Relaxed structures from a DFT study of Mo on Zn's site in ZnSe (F-43m)

They can include metastable forms and reference structures, such as a clean host or a free molecule. Learned potentials proposed many of the starting structures, and made any amorphous part.

A periodic cell (MoSe27Zn26, charge +1, net moment 3 μB), relaxed in HSE06 with forces of up to 0.14 eV/Å left:
54
Lattice="-8.4998 0 8.4998 0 8.4998 8.4998 -8.4998 8.4998 0" pbc="T T T"
Zn -2.867 2.86 0.011
Zn -5.635 5.657 0.04
Zn -5.666 2.847 2.834
Zn -2.866 0.05 2.859
Zn -0.018 2.856 2.86
Zn -8.463 5.659 2.859
Zn -5.598 8.442 2.901
Se -4.253 4.257 4.247
Se -7.081 7.079 4.271
Se -9.917 9.92 4.256
Zn -5.64 0.049 5.634
Zn -8.491 2.865 5.626
Zn -0.034 5.663 5.638
Zn -2.91 8.45 5.59
Zn -2.839 2.854 5.662
Zn -11.325 5.682 5.674
Zn -5.679 5.653 5.676
Zn -8.5 8.512 5.675
Zn -5.676 11.336 5.673
Se -7.104 4.229 7.096
Se -9.918 7.091 7.082
Se -4.272 7.083 7.078
Se -12.744 9.92 7.083
Se -7.088 9.924 7.083
Se -9.915 12.756 7.084
Mo -8.509 0.076 8.489
Zn -5.647 2.852 8.48
Zn -8.504 5.688 8.496
Zn -2.864 5.664 8.461
Zn -11.326 8.512 8.498
Zn -5.681 8.513 8.495
Zn -8.502 11.339 8.497
Se -9.9 4.228 9.898
Se -12.724 7.078 9.922
Se -7.087 7.09 9.912
Se -9.917 9.924 9.911
Se -4.257 9.919 9.91
Se -12.748 12.758 9.915
Se -7.085 12.751 9.915
Se -9.912 15.593 9.92
Se -15.497 9.881 10.003
Zn -11.32 5.653 11.324
Zn -5.681 5.683 11.319
Zn -8.505 8.513 11.318
Zn -11.329 11.337 11.32
Se -9.918 7.083 12.732
Se -12.756 9.94 12.742
Se -7.089 9.919 12.742
Se -9.925 12.764 12.734
Se -12.752 15.581 12.747
Se -15.58 12.758 12.755
Se -10.027 9.918 15.47
Se -12.76 12.763 15.577
Se -15.574 15.592 15.592

A periodic cell (MoSe27Zn26, charge +4), relaxed in DD-RSH-CAM with forces of up to 0.25 eV/Å left:
54
Lattice="-8.4998 0 8.4998 0 8.4998 8.4998 -8.4998 8.4998 0" pbc="T T T"
Zn -5.569 5.571 0.123
Zn -2.993 2.993 0.159
Zn -5.66 2.843 2.84
Zn -2.844 5.657 2.846
Zn -2.944 0.134 2.948
Zn -8.378 5.568 2.934
Zn -0.149 2.979 2.979
Zn -5.542 8.369 2.957
Se -4.246 4.235 4.253
Se -7.091 7.091 4.277
Se -9.891 9.891 4.282
Zn -8.345 2.986 5.514
Zn -2.983 8.356 5.518
Zn -5.549 0.134 5.552
Zn -0.124 5.568 5.566
Zn -2.835 2.841 5.664
Zn -11.305 5.704 5.694
Zn -5.654 5.657 5.654
Zn -8.49 8.494 5.721
Zn -5.705 11.311 5.7
Se -7.102 4.274 7.104
Se -9.912 7.086 7.087
Se -4.276 7.094 7.096
Se -12.717 9.891 7.107
Se -7.087 9.911 7.088
Se -9.897 12.719 7.102
Zn -5.52 2.978 8.351
Zn -2.933 5.567 8.375
Zn -8.499 5.729 8.499
Zn -11.279 8.494 8.51
Zn -5.722 8.497 8.492
Zn -8.497 11.285 8.502
Mo -8.489 16.945 8.51
Se -15.678 9.835 9.813
Se -9.895 4.274 9.897
Se -12.722 7.091 9.908
Se -7.085 7.086 9.914
Se -9.912 9.911 9.912
Se -4.278 9.89 9.896
Se -7.096 12.719 9.904
Se -9.879 15.64 9.872
Se -12.742 12.757 9.954
Zn -5.694 5.703 11.305
Zn -8.507 8.497 11.277
Zn -11.299 11.311 11.296
Se -9.903 7.094 12.724
Se -7.104 9.89 12.722
Se -12.755 9.972 12.745
Se -9.957 12.756 12.743
Se -12.748 15.552 12.749
Se -15.545 12.758 12.757
Se -12.76 12.759 15.542
Se -15.622 15.642 15.624
Se -9.799 9.808 15.707

A periodic cell (MoSe27Zn26, charge +3, net moment 1 μB), relaxed in DD-RSH-CAM with forces of up to 0.20 eV/Å left:
54
Lattice="-8.4998 0 8.4998 0 8.4998 8.4998 -8.4998 8.4998 0" pbc="T T T"
Zn -2.908 2.924 0.114
Zn -5.586 5.587 0.095
Zn -5.666 2.851 2.843
Zn -2.844 5.666 2.844
Zn -2.911 0.105 2.919
Zn -0.114 2.949 2.947
Zn -8.413 5.599 2.908
Zn -5.594 8.411 2.916
Se -4.248 4.245 4.252
Se -7.094 7.088 4.271
Se -9.894 9.902 4.278
Zn -8.38 2.96 5.542
Zn -5.59 0.106 5.584
Zn -0.091 5.593 5.585
Zn -2.909 8.406 5.58
Zn -2.83 2.85 5.658
Zn -11.318 5.697 5.694
Zn -5.655 5.665 5.655
Zn -8.491 8.499 5.71
Zn -5.679 11.309 5.698
Se -7.101 4.277 7.09
Se -9.916 7.088 7.087
Se -4.267 7.092 7.09
Se -12.726 9.907 7.092
Se -7.082 9.912 7.091
Se -9.898 12.729 7.093
Zn -5.594 2.92 8.389
Zn -2.913 5.587 8.403
Zn -8.501 5.719 8.5
Zn -11.301 8.502 8.502
Zn -5.7 8.503 8.498
Zn -8.498 11.3 8.501
Mo -8.492 16.939 8.508
Se -15.623 9.847 9.833
Se -9.897 4.278 9.911
Se -12.731 7.091 9.912
Se -7.082 7.088 9.914
Se -9.916 9.913 9.909
Se -4.271 9.906 9.91
Se -12.758 12.742 9.933
Se -7.098 12.729 9.91
Se -9.947 15.621 9.877
Zn -5.683 5.696 11.307
Zn -8.508 8.501 11.287
Zn -11.321 11.309 11.3
Se -9.903 7.09 12.728
Se -7.103 9.903 12.723
Se -9.959 12.754 12.738
Se -12.748 9.942 12.751
Se -15.541 12.75 12.76
Se -12.75 15.564 12.752
Se -12.739 12.741 15.566
Se -15.56 15.617 15.621
Se -9.865 9.828 15.686

A periodic cell (MoSe27Zn26, charge +2, net moment 2 μB), relaxed in DD-RSH-CAM with forces of up to 0.16 eV/Å left:
54
Lattice="-8.4998 0 8.4998 0 8.4998 8.4998 -8.4998 8.4998 0" pbc="T T T"
Zn -2.88 2.888 0.077
Zn -5.602 5.613 0.066
Zn -5.665 2.85 2.837
Zn -2.842 5.672 2.843
Zn -2.895 0.084 2.894
Zn -0.074 2.891 2.881
Zn -8.437 5.613 2.897
Zn -5.618 8.451 2.881
Se -4.249 4.249 4.251
Se -7.087 7.092 4.262
Se -9.908 9.912 4.269
Zn -5.604 0.084 5.604
Zn -8.427 2.887 5.622
Zn -0.066 5.614 5.603
Zn -2.879 8.449 5.621
Zn -2.835 2.849 5.662
Zn -11.315 5.684 5.685
Zn -5.659 5.671 5.655
Zn -8.498 8.504 5.691
Zn -5.681 11.32 5.683
Se -7.088 4.273 7.086
Se -9.914 7.086 7.085
Se -4.265 7.092 7.086
Se -12.729 9.913 7.09
Se -7.086 9.915 7.087
Se -9.907 12.739 7.091
Zn -5.618 2.891 8.422
Zn -2.897 5.614 8.43
Zn -8.5 5.7 8.499
Zn -11.308 8.505 8.501
Zn -5.692 8.505 8.498
Zn -8.5 11.315 8.5
Mo -8.491 16.936 8.508
Se -9.912 4.273 9.913
Se -12.736 7.092 9.914
Se -7.084 7.086 9.915
Se -15.613 9.9 9.882
Se -9.913 9.915 9.914
Se -4.27 9.913 9.911
Se -12.754 12.74 9.932
Se -7.09 12.74 9.91
Se -9.934 15.577 9.929
Zn -5.684 5.685 11.315
Zn -8.501 8.505 11.307
Zn -11.318 11.32 11.317
Se -9.912 7.093 12.737
Se -7.09 9.913 12.732
Se -15.565 12.74 12.745
Se -12.747 9.936 12.752
Se -9.933 12.738 12.758
Se -12.748 15.564 12.751
Se -9.876 9.888 15.629
Se -12.741 12.739 15.568
Se -15.566 15.577 15.569

A periodic cell (MoSe27Zn26), relaxed in DD-RSH-CAM:
54
Lattice="-8.4998 0 8.4998 0 8.4998 8.4998 -8.4998 8.4998 0" pbc="T T T"
Zn -5.652 5.659 0.005
Zn -2.837 0.002 2.837
Zn -5.665 2.834 2.835
Zn -8.495 5.657 2.848
Se -9.916 9.916 4.249
Se -4.249 4.248 4.251
Se -7.08 7.083 4.253
Zn -5.662 0.002 5.662
Zn -8.499 2.844 5.662
Zn -2.834 2.835 5.666
Zn -11.331 5.677 5.669
Zn -5.666 5.67 5.667
Zn -8.501 8.507 5.664
Zn -5.672 11.339 5.671
Se -7.083 4.252 7.083
Se -9.915 7.085 7.085
Se -4.251 7.084 7.082
Se -12.75 9.916 7.083
Se -7.084 9.915 7.085
Se -9.917 12.748 7.083
Zn -11.336 2.843 8.501
Zn -5.663 2.843 8.499
Zn -8.5 5.672 8.499
Zn -2.845 5.661 8.496
Zn -11.335 8.507 8.498
Zn -5.664 8.507 8.501
Zn -8.5 11.341 8.499
Mo -8.498 16.979 8.503
Se -9.916 4.252 9.917
Se -12.747 7.083 9.919
Se -7.084 7.085 9.916
Se -15.572 9.92 9.927
Se -9.914 9.915 9.915
Se -4.248 9.915 9.918
Se -12.752 12.748 9.919
Se -7.08 12.747 9.919
Se -9.924 15.563 9.928
Zn -8.501 2.843 11.336
Zn -11.332 5.67 11.334
Zn -5.669 5.676 11.33
Zn -14.152 8.503 11.347
Zn -8.499 8.507 11.335
Zn -11.329 11.338 11.327
Se -9.917 7.084 12.749
Se -15.579 12.748 12.747
Se -12.749 15.586 12.75
Se -12.749 9.934 12.751
Se -7.082 9.916 12.752
Se -9.921 12.747 12.753
Zn -8.503 5.66 14.154
Zn -11.346 8.504 14.154
Se -9.925 9.921 15.574
Se -12.745 12.747 15.579
Se -15.571 15.564 15.575

A periodic cell (MoSe27Zn26, charge -1, net moment 1 μB), relaxed in DD-RSH-CAM:
54
Lattice="-8.4998 0 8.4998 0 8.4998 8.4998 -8.4998 8.4998 0" pbc="T T T"
Zn -5.635 8.478 2.867
Se -9.917 9.908 4.246
Se -4.247 4.237 4.252
Se -7.075 7.062 4.267
Zn -2.871 8.466 5.626
Zn -5.674 5.645 5.685
Zn -11.338 5.676 5.663
Zn -8.497 8.503 5.657
Zn -11.331 11.322 5.67
Se -7.084 4.213 7.093
Se -9.91 7.08 7.09
Se -4.253 7.059 7.088
Se -12.757 9.908 7.082
Se -7.081 9.913 7.086
Se -9.919 12.745 7.079
Mo -8.536 0.176 8.466
Zn -8.501 5.646 8.499
Zn -11.345 8.503 8.503
Zn -5.654 8.503 8.498
Zn -14.158 11.317 8.546
Zn -8.498 11.351 8.501
Zn -11.294 14.194 8.532
Se -9.907 4.213 9.914
Se -12.737 7.062 9.923
Se -7.088 7.08 9.911
Se -9.914 9.914 9.916
Se -4.237 9.904 9.922
Se -7.074 12.74 9.927
Se -12.737 12.765 9.917
Se -9.858 15.606 9.881
Se -15.502 9.91 10.004
Zn -11.318 5.644 11.321
Zn -5.662 5.675 11.336
Zn -8.502 8.503 11.342
Zn -16.958 11.321 11.346
Zn -11.334 11.344 11.336
Zn -5.663 11.318 11.333
Zn -8.512 14.193 11.31
Zn -11.296 16.952 11.305
Se -9.912 7.058 12.741
Se -12.75 9.931 12.75
Se -9.92 12.773 12.733
Se -7.076 9.905 12.758
Se -15.58 12.766 12.762
Se -12.749 15.598 12.75
Zn -8.524 11.34 14.138
Zn -14.163 11.344 14.166
Zn -16.971 14.193 14.199
Zn -14.197 16.952 14.202
Se -10.041 9.971 15.45
Se -12.767 12.774 15.582
Se -15.625 15.607 15.636
Zn -11.357 11.337 16.969
Zn -14.196 14.195 16.985

A periodic cell (MoSe27Zn26, charge -1, net moment 5 μB), relaxed in DD-RSH-CAM:
54
Lattice="-8.4998 0 8.4998 0 8.4998 8.4998 -8.4998 8.4998 0" pbc="T T T"
Zn -5.641 8.481 2.86
Se -4.247 4.242 4.252
Se -7.077 7.062 4.258
Se -9.915 9.906 4.253
Zn -2.866 8.479 5.632
Zn -5.673 5.651 5.682
Zn -8.493 8.498 5.662
Zn -11.33 11.324 5.671
Se -7.086 4.227 7.091
Se -9.912 7.079 7.087
Se -4.249 7.064 7.085
Se -12.749 9.905 7.084
Se -7.081 9.913 7.086
Se -9.917 12.743 7.081
Mo -8.524 0.199 8.479
Zn -8.499 5.657 8.5
Zn -11.338 8.498 8.506
Zn -5.658 8.499 8.496
Zn -14.156 11.328 8.519
Zn -8.497 11.344 8.502
Zn -11.315 14.175 8.523
Se -9.908 4.227 9.913
Se -12.743 7.062 9.921
Se -7.085 7.08 9.914
Se -9.914 9.913 9.917
Se -4.245 9.905 9.919
Se -7.075 12.743 9.925
Se -12.741 12.756 9.92
Se -9.943 15.546 9.95
Se -15.453 9.995 10.048
Zn -11.32 5.651 11.324
Zn -8.504 8.499 11.34
Zn -16.982 11.329 11.344
Zn -11.337 11.345 11.34
Zn -5.665 11.322 11.332
Zn -14.162 14.165 11.337
Zn -8.514 14.178 11.32
Zn -11.318 16.974 11.324
Se -9.915 7.063 12.748
Se -12.754 9.925 12.745
Se -9.916 12.761 12.739
Se -7.079 9.905 12.752
Se -15.579 12.756 12.758
Se -12.749 15.578 12.751
Zn -8.51 11.337 14.15
Zn -14.159 11.345 14.162
Zn -16.978 14.176 14.182
Zn -11.337 14.163 14.162
Zn -14.178 16.974 14.18
Se -10.072 10.025 15.424
Se -12.761 12.762 15.584
Se -15.553 15.548 15.556
Zn -11.347 11.336 16.987
Zn -14.182 14.179 16.983

A periodic cell (MoSe27Zn26, charge -2), relaxed in DD-RSH-CAM:
54
Lattice="-8.4998 0 8.4998 0 8.4998 8.4998 -8.4998 8.4998 0" pbc="T T T"
Zn -2.846 2.825 0.074
Zn -2.83 5.644 2.818
Se -7.073 7.06 4.242
Se -9.914 9.9 4.245
Se -4.25 4.22 4.251
Zn -2.851 8.327 5.648
Zn -8.491 8.485 5.645
Zn -8.417 2.826 5.653
Zn -5.679 5.643 5.675
Zn -11.327 11.312 5.676
Se -7.052 4.228 7.114
Se -4.266 7.003 7.122
Se -9.92 7.07 7.081
Se -12.759 9.899 7.087
Se -7.074 9.905 7.081
Se -9.913 12.736 7.087
Zn -8.507 5.644 8.494
Zn -11.357 8.485 8.508
Zn -5.656 8.49 8.498
Zn -8.492 11.342 8.508
Zn -14.199 11.259 8.585
Zn -11.263 14.184 8.584
Se -15.687 9.81 9.817
Se -9.804 15.69 9.777
Se -9.889 4.227 9.946
Se -12.762 7.062 9.926
Se -7.082 7.062 9.918
Se -9.921 9.905 9.924
Se -4.24 9.865 9.949
Se -12.738 12.721 9.938
Se -7.07 12.732 9.931
Zn -14.225 8.549 11.278
Zn -8.503 8.49 11.342
Zn -16.918 11.261 11.303
Zn -5.667 11.286 11.331
Zn -8.548 14.229 11.255
Zn -11.251 16.903 11.29
Zn -11.33 11.326 11.387
Zn -14.148 14.149 11.351
Se -9.88 7.003 12.73
Se -12.764 9.867 12.735
Se -9.877 12.773 12.73
Se -7.048 9.864 12.756
Se -15.562 12.721 12.762
Se -12.74 15.58 12.762
Zn -14.113 11.326 14.17
Zn -11.34 14.126 14.162
Zn -16.919 14.184 14.234
Zn -14.214 16.903 14.25
Se -10.257 10.173 15.234
Se -12.774 12.774 15.627
Se -15.731 15.693 15.697
Mo -8.84 8.851 16.666
Zn -14.251 14.232 16.951

A periodic cell (MoSe27Zn26, charge -2, net moment 4 μB), relaxed in DD-RSH-CAM with forces of up to 0.25 eV/Å left:
54
Lattice="-8.4998 0 8.4998 0 8.4998 8.4998 -8.4998 8.4998 0" pbc="T T T"
Zn -2.829 5.625 2.795
Zn -8.498 11.317 2.849
Zn -5.644 8.405 2.856
Se -4.254 4.234 4.245
Se -7.109 7.034 4.25
Se -9.926 9.886 4.253
Zn -3.003 8.373 5.497
Zn -5.704 5.623 5.673
Zn -8.498 8.486 5.667
Zn -11.336 11.315 5.664
Se -7.096 4.206 7.097
Se -4.282 7.026 7.079
Se -9.915 7.059 7.084
Se -12.747 9.886 7.075
Se -7.08 9.9 7.089
Se -9.921 12.734 7.078
Mo -8.589 0.566 8.44
Zn -8.496 5.651 8.504
Zn -11.333 8.485 8.502
Zn -5.66 8.482 8.504
Zn -2.784 11.237 8.518
Zn -14.151 11.316 8.504
Zn -8.497 11.334 8.503
Zn -11.301 14.183 8.523
Se -9.903 4.209 9.904
Se -12.751 7.034 9.89
Se -7.075 7.058 9.925
Se -9.911 9.899 9.92
Se -4.261 9.886 9.938
Se -12.724 12.751 9.909
Se -7.091 12.761 9.909
Se -9.906 15.64 9.857
Se -15.409 9.989 10.092
Zn -8.499 8.481 11.342
Zn -11.318 11.345 11.346
Zn -5.68 11.335 11.316
Zn -14.158 14.135 11.345
Zn -8.571 14.2 11.274
Zn -11.324 16.948 11.32
Se -9.922 7.024 12.718
Se -12.812 9.933 12.689
Se -7.06 9.887 12.735
Se -9.877 12.74 12.743
Se -15.591 12.75 12.779
Se -12.737 15.539 12.768
Zn -14.151 11.348 14.185
Zn -8.481 11.253 14.195
Zn -11.328 14.102 14.178
Zn -16.974 14.187 14.202
Zn -14.184 16.948 14.179
Se -10.246 9.988 15.237
Se -12.752 12.735 15.631
Se -15.652 15.652 15.604
Zn -14.229 14.202 16.925

A periodic cell (MoSe27Zn26, net moment 2 μB), relaxed in DD-RSH-CAM:
54
Lattice="-8.4998 0 8.4998 0 8.4998 8.4998 -8.4998 8.4998 0" pbc="T T T"
Zn -5.682 5.684 0.004
Zn -2.819 5.629 2.818
Zn -8.492 5.682 2.825
Zn -5.597 8.435 2.905
Zn -8.486 11.339 2.863
Se -4.247 4.233 4.253
Se -7.08 7.057 4.279
Se -9.915 9.907 4.253
Zn -2.904 8.437 5.592
Zn -5.676 5.629 5.686
Zn -11.333 5.682 5.667
Zn -0.004 5.681 5.677
Zn -8.497 8.502 5.672
Zn -11.33 11.33 5.673
Zn -5.672 11.342 5.672
Se -7.094 4.207 7.1
Se -9.911 7.079 7.091
Se -4.268 7.06 7.087
Se -12.751 9.907 7.086
Se -7.082 9.915 7.086
Se -9.912 12.748 7.086
Mo -8.508 0.211 8.492
Zn -8.499 5.659 8.5
Zn -2.816 5.683 8.499
Zn -11.331 8.503 8.502
Zn -5.667 8.504 8.499
Zn -14.141 11.335 8.522
Zn -8.498 11.341 8.501
Zn -2.865 11.343 8.481
Se -9.902 4.208 9.903
Se -12.726 7.058 9.917
Se -7.086 7.08 9.912
Se -9.914 9.915 9.915
Se -4.244 9.907 9.918
Se -7.082 12.748 9.919
Se -12.736 12.768 9.921
Se -9.868 15.607 9.877
Se -15.453 9.914 10.053
Zn -5.667 5.68 11.332
Zn -8.5 8.504 11.329
Zn -11.327 11.341 11.327
Zn -5.666 11.33 11.33
Zn -11.315 16.983 11.32
Se -9.915 7.059 12.725
Se -12.751 9.944 12.749
Se -9.922 12.771 12.735
Se -7.08 9.907 12.75
Se -15.578 12.768 12.762
Se -12.749 15.596 12.75
Zn -8.511 11.346 14.13
Zn -14.182 16.983 14.182
Se -10.058 9.937 15.434
Se -12.765 12.772 15.577
Se -15.627 15.607 15.625

A periodic cell (MoSe27Zn26, net moment 4 μB), relaxed in DD-RSH-CAM:
54
Lattice="-8.4998 0 8.4998 0 8.4998 8.4998 -8.4998 8.4998 0" pbc="T T T"
Zn -5.66 5.65 0.027
Zn -8.465 5.645 2.848
Zn -2.839 5.659 2.834
Zn -5.652 8.504 2.852
Se -9.907 9.901 4.244
Se -4.249 4.229 4.252
Se -7.07 7.078 4.254
Zn -8.5 2.879 5.633
Zn -0.035 5.643 5.65
Zn -11.334 5.685 5.666
Zn -5.66 5.659 5.668
Zn -8.492 8.496 5.668
Zn -11.344 11.302 5.662
Se -7.08 4.251 7.085
Se -9.913 7.084 7.088
Se -4.243 7.081 7.075
Se -12.764 9.899 7.096
Se -7.079 9.91 7.082
Se -9.925 12.716 7.076
Mo -8.497 0.055 8.498
Zn -11.36 2.875 8.493
Zn -5.641 2.871 8.508
Zn -2.839 5.65 8.472
Zn -8.499 5.668 8.5
Zn -11.335 8.495 8.507
Zn -5.663 8.496 8.493
Zn -8.499 11.326 8.5
Se -9.918 4.252 9.918
Se -12.754 7.079 9.926
Se -7.084 7.085 9.914
Se -9.918 9.909 9.919
Se -4.235 9.902 9.906
Se -7.072 12.716 9.926
Se -12.735 12.769 9.928
Se -9.905 15.504 9.919
Se -15.501 10.015 10.013
Zn -5.664 5.685 11.333
Zn -8.506 8.497 11.333
Zn -11.333 11.335 11.333
Zn -5.656 11.303 11.34
Zn -11.312 16.992 11.315
Zn -8.501 2.877 11.367
Se -9.928 7.079 12.748
Se -12.749 9.931 12.75
Se -9.93 12.77 12.737
Se -7.091 9.902 12.759
Se -15.568 12.769 12.762
Se -12.748 15.604 12.75
Zn -11.347 8.506 14.148
Zn -14.165 11.335 14.166
Zn -14.188 16.989 14.184
Se -9.998 10.018 15.49
Se -12.762 12.77 15.571
Se -15.593 15.5 15.579

A periodic cell (MoSe27Zn26, charge -1, net moment 3 μB), relaxed in DD-RSH-CAM:
54
Lattice="-8.4998 0 8.4998 0 8.4998 8.4998 -8.4998 8.4998 0" pbc="T T T"
Zn -2.86 2.857 0.005
Zn -0.015 2.864 2.866
Zn -5.639 8.482 2.857
Se -4.249 4.231 4.25
Se -7.084 7.061 4.242
Se -9.924 9.895 4.239
Zn -2.847 8.486 5.644
Zn -5.663 5.666 5.668
Zn -8.494 8.498 5.652
Zn -11.351 11.289 5.663
Zn -8.487 14.157 5.699
Se -7.08 4.25 7.082
Se -9.916 7.085 7.082
Se -4.234 7.062 7.087
Se -12.777 9.885 7.079
Se -7.076 9.905 7.079
Se -9.93 12.707 7.073
Mo -8.461 0.285 8.491
Zn -8.5 5.669 8.499
Zn -11.351 8.497 8.502
Zn -5.648 8.498 8.494
Zn -14.165 11.328 8.502
Zn -8.501 11.324 8.501
Zn -11.29 14.164 8.515
Zn -5.706 14.159 8.48
Se -9.922 4.258 9.92
Se -12.764 7.061 9.908
Se -7.08 7.085 9.915
Se -9.925 9.904 9.923
Se -4.234 9.896 9.924
Se -7.073 12.71 9.929
Se -12.742 12.76 9.909
Se -9.85 15.58 9.852
Se -15.457 10.043 10.098
Zn -11.338 5.672 11.331
Zn -8.504 8.497 11.346
Zn -11.339 11.346 11.339
Zn -5.661 11.291 11.346
Zn -14.156 14.172 11.338
Zn -8.514 14.166 11.294
Zn -11.272 16.943 11.273
Se -9.909 12.759 12.743
Se -12.735 15.602 12.735
Se -9.911 7.061 12.758
Se -12.746 9.922 12.754
Se -7.078 9.886 12.77
Se -15.576 12.772 12.763
Zn -14.161 11.345 14.161
Zn -8.5 11.33 14.162
Zn -11.339 14.171 14.155
Zn -14.22 16.921 14.214
Se -10.073 10.032 15.466
Se -12.761 12.77 15.578
Se -15.617 15.536 15.609

A periodic cell (MoSe27Zn26, charge -1, net moment 5 μB), relaxed in DD-RSH-CAM:
54
Lattice="-8.4998 0 8.4998 0 8.4998 8.4998 -8.4998 8.4998 0" pbc="T T T"
Zn -2.834 5.658 2.83
Zn -5.638 8.48 2.867
Zn -8.5 11.348 2.855
Se -7.083 7.059 4.249
Se -9.924 9.9 4.244
Se -4.253 4.228 4.253
Zn -2.859 8.483 5.643
Zn -5.673 5.657 5.675
Zn -8.495 8.496 5.653
Zn -11.339 11.307 5.671
Zn -8.491 14.168 5.688
Se -7.085 4.237 7.088
Se -9.919 7.078 7.081
Se -4.245 7.059 7.084
Se -12.764 9.897 7.079
Se -7.075 9.906 7.077
Se -9.921 12.73 7.082
Mo -8.459 0.265 8.478
Zn -8.501 5.664 8.5
Zn -11.349 8.494 8.503
Zn -5.651 8.495 8.495
Zn -14.16 11.334 8.509
Zn -8.501 11.326 8.499
Zn -2.85 11.344 8.495
Zn -11.303 14.176 8.52
Zn -5.691 14.167 8.486
Se -9.917 4.242 9.918
Se -12.756 7.061 9.919
Se -7.079 7.078 9.919
Se -9.923 9.903 9.921
Se -4.24 9.9 9.923
Se -7.082 12.731 9.92
Se -12.734 12.762 9.906
Se -9.919 15.554 9.924
Se -15.422 10.041 10.094
Zn -8.505 8.494 11.345
Zn -11.34 11.348 11.34
Zn -5.671 11.308 11.334
Zn -14.153 14.161 11.338
Zn -8.52 14.175 11.306
Zn -11.303 16.958 11.303
Se -9.906 12.759 12.737
Se -12.745 15.591 12.745
Se -9.92 7.06 12.753
Se -12.746 9.923 12.754
Se -7.079 9.897 12.76
Se -15.588 12.766 12.763
Zn -14.159 11.348 14.158
Zn -8.507 11.334 14.159
Zn -11.339 14.161 14.152
Zn -14.189 16.954 14.184
Se -10.076 10.032 15.432
Se -12.759 12.764 15.589
Se -15.562 15.532 15.559

A periodic cell (MoSe27Zn26, charge +1, net moment 1 μB), relaxed in DD-RSH-CAM:
54
Lattice="-8.4998 0 8.4998 0 8.4998 8.4998 -8.4998 8.4998 0" pbc="T T T"
Zn -2.853 2.863 0.031
Zn -5.623 5.636 0.038
Zn -5.668 2.846 2.836
Zn -2.837 5.675 2.837
Zn -2.862 0.047 2.86
Zn -0.04 2.869 2.858
Zn -8.473 5.65 2.864
Zn -5.644 8.484 2.861
Se -4.252 4.255 4.248
Se -7.089 7.093 4.254
Se -9.914 9.918 4.258
Zn -5.638 0.05 5.629
Zn -8.472 2.87 5.637
Zn -0.04 5.644 5.626
Zn -2.866 8.484 5.636
Zn -2.838 2.847 5.661
Zn -11.325 5.684 5.674
Zn -5.668 5.674 5.658
Zn -8.501 8.511 5.678
Zn -5.676 11.334 5.676
Se -7.091 4.264 7.08
Se -9.918 7.091 7.082
Se -4.263 7.092 7.078
Se -12.746 9.921 7.083
Se -7.086 9.921 7.085
Se -9.917 12.75 7.083
Zn -5.659 2.862 8.466
Zn -2.874 5.648 8.465
Zn -8.503 5.69 8.496
Zn -11.327 8.511 8.495
Zn -5.678 8.511 8.497
Zn -8.502 11.335 8.496
Mo -8.49 16.964 8.486
Se -9.914 4.265 9.914
Se -12.742 7.094 9.919
Se -7.086 7.091 9.912
Se -15.594 9.914 9.907
Se -9.917 9.921 9.909
Se -4.26 9.92 9.914
Se -12.761 12.747 9.918
Se -7.09 12.749 9.916
Se -9.934 15.579 9.911
Zn -5.679 5.684 11.318
Zn -8.504 8.511 11.315
Zn -11.33 11.335 11.316
Se -9.916 7.096 12.742
Se -12.752 9.938 12.747
Se -7.093 9.918 12.74
Se -15.574 12.749 12.746
Se -9.931 12.75 12.746
Se -12.751 15.58 12.746
Se -9.917 9.917 15.59
Se -12.743 12.746 15.574
Se -15.554 15.562 15.575

A periodic cell (MoSe27Zn26, charge +1, net moment 3 μB), relaxed in DD-RSH-CAM:
54
Lattice="-8.4998 0 8.4998 0 8.4998 8.4998 -8.4998 8.4998 0" pbc="T T T"
Zn -5.644 5.665 0.04
Zn -5.666 2.844 2.835
Zn -2.814 5.634 2.827
Zn -2.859 0.05 2.856
Zn -8.464 5.667 2.852
Zn -5.587 8.421 2.913
Zn -8.508 11.348 2.861
Se -4.248 4.245 4.252
Se -7.082 7.07 4.284
Se -9.911 9.919 4.261
Zn -5.643 0.049 5.64
Zn -0.027 5.67 5.649
Zn -2.926 8.433 5.573
Zn -2.831 2.851 5.668
Zn -5.677 5.635 5.682
Zn -11.327 5.689 5.671
Zn -8.501 8.509 5.68
Zn -5.683 11.341 5.676
Se -7.104 4.22 7.097
Se -9.914 7.085 7.085
Se -4.278 7.075 7.083
Se -12.739 9.919 7.088
Se -7.088 9.923 7.085
Se -9.91 12.76 7.088
Mo -8.526 0.13 8.473
Zn -5.642 2.848 8.488
Zn -8.503 5.678 8.497
Zn -2.854 5.669 8.466
Zn -11.319 8.508 8.499
Zn -5.685 8.51 8.497
Zn -8.501 11.339 8.499
Zn -2.876 11.362 8.503
Se -9.9 4.219 9.899
Se -12.713 7.069 9.92
Se -7.091 7.086 9.909
Se -9.914 9.923 9.911
Se -4.26 9.918 9.909
Se -12.749 12.765 9.916
Se -7.085 12.752 9.915
Se -9.891 15.619 9.9
Se -15.494 9.862 10.005
Zn -5.68 5.686 11.319
Zn -8.503 8.51 11.315
Zn -11.325 11.341 11.313
Se -9.913 7.075 12.725
Se -7.09 9.918 12.74
Se -12.76 9.957 12.738
Se -9.932 12.773 12.731
Se -12.754 15.588 12.745
Se -15.579 12.765 12.753
Zn -8.499 11.364 14.119
Se -10.043 9.918 15.454
Se -12.765 12.772 15.569
Se -15.594 15.619 15.613
